rhombohedral La3 Pt2 in R-3, #148 was studied in r2SCAN meta-GGA, where its formation energy equals -1.05 eV/atom. The (110) surface of Cu2PtGa in P4/mmm was studied in r2SCAN meta-GGA, where its work function equals 4.90 eV. Mg2CdTe3 in Cc was studied in the study of doping limits (r²SCAN+rVV10, against HSE06's band edges), where its n-type doping limit below the conduction-band bottom equals 0.20 eV, its p-type doping limit above the valence-band top equals 0.20 eV and its lower doping limit equals 0.20 eV. an orthorhombic Se1 Te4 Zn5(100) slab in Imm2, #44 was studied in r²SCAN+rVV10, where its ionization potential equals 5.50 eV. Within r2SCAN meta-GGA, a CrB-type CaSi(010) slab (remark: on (010), N next to Ca, H to Ca and Si) is found to have a barrier to splitting adsorbed NH3 in r2SCAN of 0.80 eV, a barrier to splitting gaseous NH3 in r2SCAN of 0.11 eV, an energy of NH3's fragments side by side in r2SCAN of -0.57 eV and a transition-state energy for splitting NH3 in r2SCAN of 0.106 eV. Within the study of doping limits (r²SCAN+rVV10, against HSE06's band edges), orthorhombic In1 S3 Sc1 in Cmc2_1, #36 is found to have a n-type doping limit below the conduction-band bottom of 0.19 eV and a p-type doping limit above the valence-band top of 0.48 eV. Within r2SCAN meta-GGA, orthorhombic Fe5 Ir3 in Cmmm, #65 is found to have a formation energy of -0.17 eV/atom. monoclinic Mg1 O4 Te1 in P2_1/c, #14 was studied in HSE06 hybrid DFT, where its theoretical band gap equals 3.35 eV. rhombohedral LaGaO3 was studied in r²SCAN+rVV10, where its volume equals 11.7 Å³/atom. When LaGaO3 (R-3c) is measured, the volume is 11.91 Å³/atom (diffraction). trigonal H2 O6 P2 Zr1 in P-3m1, #164 (scheme: MBD-FI, parts: layers) was studied in HSE06+MBD-FI (on r²SCAN+D4's structures), where its exfoliation energy in HSE06+MBD-FI equals 14.3 meV/Å². Within r2SCAN meta-GGA, monoclinic La4 Ni1 O18 Si5 in Pm, #6 (remark: the magnetic order is undecided) is found to have a largest atomic moment of 2.02 μB, a magnetisation of 0.12 T and a lead of parallel spins over the best other order of 0.0 meV per magnetic atom. Within HSE06 hybrid DFT, Cu2CdIn2Se5 in Cm is found to have a theoretical least direct gap of 0.57 eV and a theoretical band gap with spin-orbit coupling of 0.54 eV. orthorhombic Cd5 Sr6 in Immm, #71 was studied in r2SCAN meta-GGA, where its bulk modulus equals 23 GPa. Within r2SCAN meta-GGA, orthorhombic Pd5 Sb3 Sr1 in Cmcm, #63 is found to have a density of 8.55 g/cm³, an energy above competing phases of 17 meV/atom, a cohesive energy of 3.97 eV/atom and a states at Fermi level of 0.40 per eV per atom. triclinic Cu1 O4 Sr1 in P-1, #2 was studied in r²SCAN+U+rVV10, where its density equals 4.59 g/cm³ and its energy above competing phases equals 72 meV/atom. Within r²SCAN+U, triclinic Fe4 H4 Li12 Nb1 O32 P7 in P1, #1 is found to have a density of 3.21 g/cm³ and an energy above competing phases of 61 meV/atom.